DFT results

Calculations on Ra2OsO5(OH) [Cm] with r2SCAN shifted to the HSE06 gap yield a calculated onset above band gap of 0.02 eV, an onset of direct absorption at 10 per μm of 2.30 eV, a direct absorption at 589 nm of 3.9 per μm and an efficiency of an ideal solar cell 0.5 μm thick by direct absorption of 24.7 %.

Experiment gives C9H8N2O (P21) a volume of 9.17 Å³/atom (130 K, diffraction). Calculations on C9H8N2O [P21] with r2SCAN+rVV10 yield a volume of 9 Å³ per atom.

With DFT-r2SCAN, we obtain for Hf6CoCu [I4/mmm] a mean Bader charge (Hf) of 0.44 e, a mean Bader charge (Co) of -1.37 e and a mean Bader charge (Cu) of -1.26 e.

With DFT-r2SCAN, we obtain for Y2RhPtIn4 [Amm2] (remark: metallic, and in good metals electrons carry most of the heat) a bulk over shear modulus of 2.66, a longitudinal sound speed of 4.07 km/s, a transverse sound speed of 2.04 km/s, a mean sound speed of 2.29 km/s, a Debye temperature of 244 K and a minimum lattice thermal conductivity of 0.58 W/(m K).